In experiments on RbI (Fm-3m), the band gap is 6.1 eV (rocksalt). Calculations on rock-salt RbI with r2SCAN yield a theoretical smallest direct band-gap energy E$_{g}$,dir of 4.45 eV.

Experiment gives NbO2 (I41/a) a shear modulus of 97.19 GPa (tetragonal, 296 K, Hill average from single-crystal constants, ultrasonic pulse), a Poisson's ratio of 0.319 (tetragonal, 296 K, Hill average from single-crystal constants, ultrasonic pulse), a C11 of 433 GPa (low-temperature phase (distorted rutile), at low temperature), a C12 of 93 GPa (single crystal, 293 K) and a C13 of 171 GPa (low-temperature phase (distorted rutile), at low temperature). With r²SCAN+D4, we obtain for alpha-NbO$_{2}$ (space group I4$_{1}$/a) an isotropic modulus of rigidity of 91.6 GPa, an E$_{iso}$ of 244 GPa, an aggregate Poisson's ratio of 0.331, an elastic tensor component C$_{11}$ of 403 GPa, an elastic tensor component C$_{12}$ of 123 GPa and an elastic tensor component C$_{13}$ of 178 GPa.

In experiments on IrO2 (P42/mnm), the volume is 10.68 Å³/atom (diffraction). With optB88-vdW, we obtain for rutile IrO$_{2}$ a mean atomic volume of 10.9 Å³/atom.

In the lab, K3Mo10O30 (C2/m) shows a volume of 14.08 Å³/atom (diffraction). Calculations on potassium blue bronze (K$_{3}$Mo$_{10}$O$_{30}$) with B3LYP yield a mean atomic volume of 15.0 Å³/atom.

Experiment gives EuCd2P2 (P-3m1) a = 4.324, c = 7.179 Å (powder X-ray diffraction). With optB86b-vdW, we obtain for EuCd$_{2}$P$_{2}$ (space group P$\bar{3}$m1) an a of 4.325 angstrom and a lattice constant c of 6.982 angstrom.

Experimentally, Bi2MnTe4 (R-3m) has a volume of 31.69 Å³/atom (diffraction). Calculations on Bi2MnTe4 (space group R-3m) with r²SCAN+rVV10 yield a mean atomic volume of 32.0 Å³/atom.

When FeSb2O4 (P42/mbc) is measured, a = 8.616, c = 5.921 Å (powder). With HSEsol, we obtain for FeSb$_{2}$O$_{4}$ (space group P4$_{2}$/mbc) an a of 8.567 angstrom and a lattice constant c of 5.848 angstrom.

When Fe2O3 (R-3c) is measured, the C33 is 299.2 GPa (single crystal, 298 K, ultrasonic), the C44 is 85 GPa (α, 300 K) and the C66 is 93.5 GPa (hematite, single crystal). Calculations on hematite (Fe$_{2}$O$_{3}$) with r2SCAN yield an elastic tensor component C$_{33}$ of 311 GPa, an elastic tensor component C$_{44}$ of 81.3 GPa and an elastic tensor component C$_{66}$ of 91.9 GPa.

Calculations on A15 V$_{3}$Si (space group Pm$\bar{3}$n) with optB86b-vdW yield a magnetic moment of 0.00 μB/atom.

Calculations on Al$_{2}$W$_{3}$O$_{12}$ (space group Pbcn) with r2SCAN yield an enthalpy of formation of -2.60 eV atom⁻¹.

Calculations on RuO$_{2}$ (space group P4$_{2}$/mnm) with HSE06 yield a theoretical smallest direct band-gap energy E$_{g}$,dir of 0.65 eV.

As measured, HgIn2Te4 (I-42m) has a band gap of 0.9 eV (defect stannite, single crystal, 300 K, direct, E perpendicular to c, electroreflectance). With LC-ωPBE, we obtain for HgIn2Te4 (space group I-42m) (on the r2SCAN+rVV10 structure) a theoretical band gap of 5.37 eV.